Calculations on hexagonal intermetallic Li₄Ca₃ (P6̄m2, No. 187) with vdW-DF-cx yield a theoretical density of 1.13 g/cc, a formation energy with respect to competing phases of 70 meV per atom and a density of states at the Fermi level of 0.62 per eV per atom.

With PBEsol, we obtain for Fe5Sn (P-3m1) a max. atomic moment of 2.44 Bohr magnetons, a Js of 1.74 T, a magnitude of the spin polarization at the Fermi level of 22 % and an energetic preference for ferromagnetism over the lowest-lying alternative ordering of 49 meV per magnetic atom.

With r2SCAN, we obtain for the (011) surface of Hf3GaN (Cmcm) a work function of 3.74 eV.

With derived from the Bethe-Salpeter equation (on r2SCAN's bands, from G0W0's gap), with any spin-orbit correction, we obtain for tetragonal Zn₂TiO₄ a spin-orbit-corrected transition energy of the lowest dipole-allowed exciton of 4.23 eV.

With r2SCAN with spin-orbit coupling, we obtain for cubic zinc telluride ZnTe (F4̄3m, No. 216) a ΔSO (r2SCAN+SOC) of 0.870 eV, a r2SCAN spin splitting at the valence band maximum of 0.000 meV, a CBM spin splitting (r2SCAN) of 0.000 meV, a CBM k-linear spin-splitting strength (r2SCAN+SOC) of 0.00 eV Å and a relative weight of the Rashba component in the r2SCAN conduction-band-edge spin texture of 0.00 %.

Calculations on monoclinic Ba₂GeP₂ (P2₁/c, No. 14) (temperature: 600) with Boltzmann equation in the hybrid HSE06 yield a HSE06-BTE ⟨κl⟩ at 600 K of 0.95 W m-1 K-1, a lowest directional lattice thermal conductivity at 600 K from the Boltzmann transport equation with HSE06 of 0.89 W m-1 K-1, a ratio of largest to smallest principal lattice thermal conductivity at 600 K from the phonon Boltzmann equation at the HSE06 level of 1.14, a mean relative phonon linewidth at 600 K (BTE, HSE06) of 4.16 % and a proportion of lattice thermal conductivity due to interband phonon tunnelling at 600 K (Boltzmann transport, HSE06) of 17.20 %.

With a photodiode's simulation (drift-diffusion, with HSE06's gap and AMSET on r2SCAN's bands), we obtain for orthorhombic thallium silver selenide TlAgSe (Pnma, No. 62) a photodiode 3 dB bandwidth of 2.68 GHz, a product of 3 dB bandwidth and QE of 2.68 GHz, a saturation photocurrent per unit area of 488.9 A/cm² and a photodiode quantum efficiency (QE) at 355 nm of 100 %.

With r2SCAN, we obtain for Sr2Bi2O5 (P21/m) a volume of 19.0 Å³ per atom.

Calculations on tetragonal calcium holmium zirconium nitride CaHo₂ZrN₄(100) (I4̄m2, No. 119) with r2SCAN (remark: 4f levels left out) yield a valence band maximum below the vacuum level of 3.45 eV.

Calculations on monoclinic palladium boride Pd₅B(111̄) (P2₁/c, No. 14) with r2SCAN yield a work function of 4.58 eV.

With r2SCAN, we obtain for cubic CaCu₃Mn₂Ru₂O₁₂ (Pn3̄, No. 201) (wavelength: 633, thickness: 10) a lowest principal plasma energy of 1.68 eV, a ratio of the two largest principal plasma energies (smaller/larger) of 1, a reflectance at 633 nm of 33 %, a plasmonic figure of merit −ε′/ε″ at 633 nm of 0.00, a CIE 1976 lightness (L*) of 61 and a CIELAB a* of 2.

Calculations on the (0001) surface of Pt3GaB (R32) with r2SCAN yield a work function of 5.03 eV.

With r2SCAN+D4, we obtain for orthorhombic Sb₄Se₃ (Pnma, No. 62) an ω_max(Γ) without LO-TO splitting of 222 cm⁻¹, a ν (strongest IR line) of 209 cm⁻¹, a fraction of the total IR intensity in the strongest line of 17 %, a band strength A of the most intense infrared absorption of 98 km/mol per formula unit and a total integrated infrared absorption intensity per unit volume of 2.40 km/mol per Å³.

Calculations on Ba2W3O10 (C2/m) with r2SCANh yield a volume of 13.4 Å³ per atom.

With r2SCAN+rVV10, we obtain for AuSeO3 (P-1) a ΔEf of -0.50 eV per atom.

With phonons alone in r2SCAN, at 300 K, we obtain for orthorhombic intermetallic SrAg₂ (Imma, No. 74) a conduction-electron mean free path at 300 K calculated with r2SCAN plus any correction for spin-orbit interaction of 19.2 nm and a r2SCAN electron-phonon resistivity at 300 K, SOC-corrected where applicable of 10.17 uOhm cm.

Calculations on PbTeO3 (P41) with derived from AMSET without the carriers' screening of phonons (r2SCAN's bands fitted to HSE06's, with spin-orbit coupling), and from the phonons' Boltzmann equation (r2SCAN+rVV10) yield a p-type zT_max at 900 K with κ_lat extrapolated from 300 K of 0.407.

Calculations on tetragonal strontium aluminum germanide Sr₂Al₇Ge(112) (P4mm, No. 99) with r2SCAN yield a specific surface energy of 0.74 J/m2.

With phonons alone in r2SCAN, at 300 K, we obtain for triclinic intermetallic Ag₃ZnIn (P1̄, No. 2) a mean free path of conduction electrons at 300 K with the r2SCAN meta-GGA of 15.6 nm.

With r2SCAN+U, we obtain for ZrWO4 (P-1) (no spin) a ΔEf of -2.77 eV per atom.

Calculations on tetragonal Ga₂CS (I4̄2d, No. 122) with r2SCAN yield an incompressibility of 115 GPa.

Calculations on In2C4As2N2H16Se7 (C2/c) with r2SCAN+rVV10 yield a theoretical density of 3.42 g/cc, a formation energy with respect to competing phases of 24 meV per atom and a cohesive energy (E_coh) of 3.57 eV per atom.

Calculations on TlSn4S8 (C2/m) with r2SCAN+rVV10 yield an incompressibility of 27 GPa.

Calculations on tetragonal holmium rhodium phosphide HoRh₂P₂(101) (P4/nmm, No. 129) with r2SCAN yield a specific surface energy of 1.20 J/m2.

With r2SCAN, we obtain for Cu2ZnSiTeS3 (Cm) a largest principal value of the r2SCAN BTE lattice thermal conductivity tensor at 300 K of 6.51 W m-1 K-1.

With r2SCAN, we obtain for Li3Ca2SbO6 (C2/m) a G-modulus of 46 GPa and a tensile modulus of 116 GPa.

Calculations on rhombohedral intermetallic Ba₂Cd₁₇ (R3̄m, No. 166) with r2SCAN yield a net magnetization of 0.00 Bohr magnetons per atom.

Calculations on PrMn2Si2 (I4/mmm) with r2SCAN yield a volume of 18.1 Å³ per atom. In experiments on it, the volume is 17.04 Å³/atom (diffraction).

With r2SCAN, with independent particles, we obtain for TbAuBi2 (P4/nmm) a film k at 193 nm of 2.08, a n_film(193 nm) of 1.22 and a thickness needed to block 193 nm light to OD 3 of 53 nm.

With r2SCAN, we obtain for monoclinic holmium vanadium carbide Ho₂V₂C₃(201̄) (C2/m, No. 12) a work function of 3.01 eV.

Calculations on the (0001) surface of Sr5Nb4O15 (P-3c1) with r2SCAN yield a specific surface energy of 0.78 J/m2.

Calculations on hexagonal Ba₃AsP₂ (P6̄2m, No. 189) with phonons at Γ and the response to a field (r2SCAN+rVV10) yield a static dielectric constant used in AMSET of 13.7 and an effective polar-mode energy Epo of 23 meV.